At the PBEsol+U, of the electrons alone, at long wavelengths level, Ca4FeO5 (space group C2/m, #12) shows a birefringence δ of 0.007 and a refractive index of 2.038.
According to r2SCAN+rVV10, CsIn2Sb2 (space group I4/mmm, #139) has a net magnetization of 0.00 Bohr magnetons per atom.
According to HSE06+D3, PtSe2 (platinum(IV) selenide) (space group R-3m, #166) has a volume of 21.1 A^3/atom. As measured, PtSe2 (P-3m1) has a volume of 20.18 Å³/atom (diffraction).
According to DFT (r2SCAN), TiNbB4 (space group Immm, #71) has a crystallographic density Dx of 5.73 g cm⁻³, a signed distance to the hull of all other phases (positive above) of -3 meV per atom, a cohesion energy of 6.91 eV per atom and a DOS(EF) of 0.24 per eV per atom.
At the r2SCAN+rVV10 level, Ta4OsSb4 (space group I4/m, #87) shows a net magnetization of 0.00 Bohr magnetons per atom.
According to r2SCAN+rVV10, MgZnTe2 (space group R3m, #160) has a shear modulus of 17 GPa and an E-modulus of 46 GPa.
According to r2SCAN, for the best-conducting or the mean polarisation, Ca2InTeO6 (space group P2_1/c, #14) has a photon energy at which the interband ε2 reaches 1 for the best-conducting or the mean polarization of 2.15 eV and a lowest plasmon energy (best-conducting or mean polarization) of 1.30 eV.
According to Meep, on r2SCAN with the gap of HSE06, Bi2O2Se (space group I4/mmm) has a polarization extinction ratio (PER) of the wire grid at 248 nm of 38.2 dB and a pass-axis transmittance of the wire grid at 248 nm of 43 %.
According to DFT (r2SCAN), Tm2SnS5 (space group Imm2, #44) (temperature: 300) has a lattice thermal conductivity along [001] at 300 K obtained by solving the BTE with r2SCAN force constants of 3.96 W m-1 K-1.
At the DFT (r2SCAN) level, iron pyrite (ferrous disulfide) shows an electronic dielectric permittivity εel (r2SCAN meta-GGA) of 15.08. In experiments on FeS2 (Pa-3), the electronic permittivity is 21.32 (infrared reflectivity oscillator fit).
According to DFT (r2SCAN), Ru3Ge4Sb3 (space group Im-3m) has a bulk modulus B0 of 138 GPa.
According to r2SCAN, of the electrons alone, at long wavelengths, Si31C33 (space group P3m1, #156) has a birefringence δ of 0.027 and a refractive index of 2.578.